{"formula": "GaAlO3", "sg": "R3c", "xc": "SevenNet-0+D3(BJ) (machine-learned potential)", "volume [Å³/atom]": 9.2}
{"formula": "MnSe2O6", "sg": "P21/c", "case": "+1.5% uniaxial strain along [001]", "xc": "r²SCAN", "volume [Å³/atom]": 14.0}
{"formula": "SnGeSi2O8", "sg": "Imm2", "case": "+1% biaxial strain in the (001) plane", "xc": "SevenNet-l3i5 (machine-learned potential)", "volume [Å³/atom]": 9.7}
{"formula": "ordered Ge0.5Sn0.5N", "sg": "R-3m", "xc": "rVV10", "volume [Å³/atom]": 13.6}
{"formula": "demicheleite-(Br) (bismuth thiobromide)", "case": "-3% (100) biaxial strain", "xc": "PET-OMAD-S+D3(BJ) (machine-learned potential)", "volume [Å³/atom]": 24.0, "measured": "unstrained BiSBr (Pnma): volume 26.00 Å³/atom (diffraction)"}
{"formula": "BaZr3O6", "sg": "P4/mmm", "xc": "MACE-MPA-0 (machine-learned potential)", "volume [Å³/atom]": 14.8}
{"formula": "ordered AlP0.5As0.5", "sg": "P-4m2", "xc": "r²SCAN", "volume [Å³/atom]": 21.7}
{"formula": "NbW", "sg": "Cmmm", "case": "+1.5% strain applied along the [010] axis", "xc": "PBE", "volume [Å³/atom]": 17.0}
{"formula": "C3Si2", "sg": "R3m", "case": "-1% (11-20) biaxial strain", "xc": "MACE-MPA-0 (machine-learned potential)", "volume [Å³/atom]": 9.6}
{"formula": "Mo3C", "sg": "Cmcm", "case": "at 6 GPa", "xc": "MACE-MPA-0 (machine-learned potential)", "volume [Å³/atom]": 12.6}
{"formula": "TiNbN2", "sg": "P4/mmm", "case": "-0.5% strain applied along the [110] axis", "xc": "rev-vdW-DF2", "volume [Å³/atom]": 10.2}
{"formula": "ordered W0.75Mo0.25Si2", "sg": "C2/m", "case": "at 4 GPa", "xc": "optB88-vdW", "volume [Å³/atom]": 13.5}